Computed values

Q: What does DFT-r2SCAN give for Co2MnAs (P4/nmm, #129)?
A: The ΔH_f is -0.23 eV/atom.

Task: estimate the DFT-r2SCAN result for Cu4O (C2/c, #15).
Answer: net magnetic moment μ 0.00 Bohr magnetons per atom

Q: What does DFT-r2SCAN give for CrB2 (chromium diboride) (P63/mmc, #194)?
A: The G is 251 GPa and the Young's modulus is 583 GPa.
In experiments on CrB2 (P6/mmm), the shear modulus is 175 GPa (single crystal, 300 K, rectangular parallelepiped resonance) and the Young's modulus is 540 GPa.

Q: What does r2SCAN+U give for Ni5LaSr9O20 (I4, #79)?
A: The ΔH_f is -2.29 eV/atom.